Calculated properties

r²SCAN run on Ta4FeGa [P4/mcc] finished: largest atomic moment = 1.68 μB, magnetisation = 0.00 T, size of the spin polarisation at Fermi level = 0.00 %, lead of parallel spins over the best other order = -32 meV per magnetic atom
r²SCAN run on trigonal MnCoGa [P3m1, No. 156] (remark: the magnetic order is undecided) finished: largest atomic moment = 3.29 μB, magnetisation = 0.33 T, size of the spin polarisation at Fermi level = 62 %, lead of parallel spins over the best other order = -17 meV per magnetic atom
r²SCAN run on Li2Ni5Si [P4/mmm] (remark: the magnetic order is undecided) finished: largest atomic moment = 0.55 μB, magnetisation = 0.00 T, size of the spin polarisation at Fermi level = 0.00 %, lead of parallel spins over the best other order = -2 meV per magnetic atom
r²SCAN+U run on NiPt3O6 [Pbam] finished: largest atomic moment = 1.73 μB, magnetisation = 0.00 T, lead of parallel spins over the best other order = -4 meV per magnetic atom
r²SCAN run on mu-Nb₇Fe₆ finished: largest atomic moment = 2.44 μB, magnetisation = 0.00 T, size of the spin polarisation at Fermi level = 0.00 %, lead of parallel spins over the best other order = -55 meV per magnetic atom
r²SCAN run on trigonal MnFeGa [P3m1, No. 156] finished: largest atomic moment = 3.48 μB, magnetisation = 1.75 T, size of the spin polarisation at Fermi level = 53 %, lead of parallel spins over the best other order = 40 meV per magnetic atom
r²SCAN run on CeNiTl [P-62m] (remark: the magnetic order is undecided) finished: largest atomic moment = 0.85 μB, magnetisation = 0.00 T, size of the spin polarisation at Fermi level = 0.00 %, lead of parallel spins over the best other order = -2 meV per magnetic atom
r²SCAN run on orthorhombic MnFe₄Si₃ [Amm2, No. 38] (remark: the magnetic order is undecided) finished: largest atomic moment = 3.17 μB, magnetisation = 1.32 T, size of the spin polarisation at Fermi level = 54 %, lead of parallel spins over the best other order = 1 meV per magnetic atom; vs measured: MnFe4Si3 (alloy, P63/mcm): saturation moment per atom = 0.9523 μB (20 K, vibrating-sample magnetometry)
r²SCAN+U run on pyrochlore Y₂V₂O₇ finished: largest atomic moment = 0.85 μB, magnetisation = 0.19 T, lead of parallel spins over the best other order = 6 meV per magnetic atom
r²SCAN run on Mg2CoIr5B2 [P4/mbm] finished: largest atomic moment = 2.30 μB, magnetisation = 0.00 T, size of the spin polarisation at Fermi level = 0.00 %, lead of parallel spins over the best other order = -22 meV per magnetic atom
r²SCAN+U run on Ba3Fe2WO9 [P63mc] finished: largest atomic moment = 3.87 μB, magnetisation = 0.00 T, lead of parallel spins over the best other order = -227 meV per magnetic atom
r²SCAN+U run on Mg3Fe4V6O24 [P1] finished: largest atomic moment = 3.96 μB, magnetisation = 0.00 T, lead of parallel spins over the best other order = -10.7 meV per magnetic atom
r²SCAN run on tetragonal Cs₂Rb₄O [I4/mmm, No. 139] (remark: the magnetic order is undecided) finished: largest atomic moment = 0.02 μB, magnetisation = 0.01 T, size of the spin polarisation at Fermi level = 3 %
r²SCAN+U run on rhombohedral Ba₃Mn₂RuO₉ [R3m, No. 160] finished: largest atomic moment = 2.57 μB, magnetisation = 0.00 T
r²SCAN run on monoclinic Ag₂MgMnO₄ [P2/m, No. 10] finished: largest atomic moment = 2.55 μB, magnetisation = 0.00 T, lead of parallel spins over the best other order = -3 meV per magnetic atom
r²SCAN run on Gd2Te3 [Pnma] (remark: the magnetic order is undecided) finished: largest atomic moment = 7.06 μB, magnetisation = 0.00 T, lead of parallel spins over the best other order = -4 meV per magnetic atom